{"formula": "Ag3PSe4", "sg": "Pmn21, No. 31", "xc": "DFT-HSE06", "net spin moment [μB/atom]": 0.00}
{"formula": "TiBeSi", "sg": "P63/mmc", "xc": "DFT-r2SCAN", "average volume per atom [Å^3/atom]": 12.6}
{"formula": "C8H", "sg": "P-3m1, No. 164", "xc": "r2SCAN+rVV10", "modulus of rigidity (G) [GPa]": 132, "Young's modulus (Y) [GPa]": 319}
{"formula": "Nb2Ga2Sr3BaO12", "sg": "Ibam, No. 72", "xc": "DFT-r2SCAN", "bulk modulus K [GPa]": 176}
{"formula": "MoP2O6", "sg": "C2/c, No. 15", "xc": "r2SCAN+U", "calculated bandgap [eV]": 2.81}
{"formula": "AlZn2LiS4", "sg": "Pc, No. 7", "xc": "HISS", "band gap calculated with HISS [eV]": 4.70, "calculated Eg^dir − Eg (HISS) [eV]": 0.00}
{"formula": "BiAg", "sg": "Pmma, No. 51", "case": "nonmagnetic calculation", "xc": "r2SCAN+rVV10", "heat of formation [eV/atom]": 0.10}
{"formula": "AlLa3O", "sg": "Pm-3m, No. 221", "xc": "r2SCAN+rVV10", "γ (most stable face and termination) [J/m²]": 1.02, "electron work function for the energetically most favorable surface orientation and termination [eV]": 2.55}
{"formula": "NiBO3", "sg": "R-3, No. 148", "xc": "r2SCAN+U", "heat of formation [eV/atom]": -1.77}
{"formula": "Be3GePN5", "sg": "C2, No. 5", "xc": "DFT-r2SCAN", "net spin moment [μB/atom]": 0.00}
{"formula": "W4V8Hf7PtO48", "sg": "P1, No. 1", "xc": "DFT-r2SCAN", "modulus of rigidity (G) [GPa]": 31, "Young's modulus (Y) [GPa]": 74}
{"formula": "VCoRuGa", "sg": "F-43m", "lab value": "VCoRuGa (alloy, Pm-3m): saturation moment per atom 0.21 μB (5 K, VSM magnetisation isotherm up to 40 kOe)", "xc": "DFT-r2SCAN", "net spin moment [μB/atom]": 0.00}